Task: estimate the DFT (PBEsol) result for MgCeNi2P2 [P-3m1].
Answer: B0 105 GPa

Q: What does MACE-MPA-0+D3(BJ) (machine-learned potential) give for ZnInPTe [R3m]?
A: The formation energy is -0.3 eV atom⁻¹.

Task: estimate the HSE06 hybrid DFT result for lithium rubidium molybdate [P6_3].
Answer: calculated smallest valence-to-conduction band gap at the same k-point 6.247 eV

Q: What does DFT (PBEsol) give for HgPbZn2S3Se [Cm] (fixed CdHgZn2S3Se cell)?
A: The calculated energy band gap is 0.3 eV.

Task: estimate the TM result for LiZrPt2 [P4/mmm].
Answer: N(E) within ~0.2 eV of EF 0.341 states/eV per atom and mean Fermi speed 6.058 10⁵ m/s

In experiments on unstrained C6H6 (P21/c), the volume is 8.58 Å³/atom (296 K, diffraction).
Q: What does r2SCAN+D3(BJ)-ATM give for monoclinic benzene (C6H6) [P21/c] (+3% biaxial strain in the (001) plane)?
A: The atomic volume is 10 Å^3/atom.

Q: What does r2SCAN meta-GGA give for CdSnAs2 [Ama2] (+1.5% biaxial strain in the (001) plane, other dimensions held)?
A: The mean nearest-neighbour (NN) spacing is 2.629 angstrom, the distance from tin to the closest atom in its first coordination shell is 2.563 angstrom and the distance from Sn to its farthest first-shell neighbor is 2.752 angstrom.

Q: What does PET-OMat-S (machine-learned potential) give for Ni7Cu2 [P-31m]?
A: The c44 is 69.82 GPa, the Hill-averaged Poisson ratio is 0.311, the polycrystalline longitudinal elastic wave velocity vl is 5.788 km s⁻¹, the transverse wave speed cT in a polycrystalline solid is 3.033 km s⁻¹ and the Debye temperature from elastic wave velocities is 454.8 K.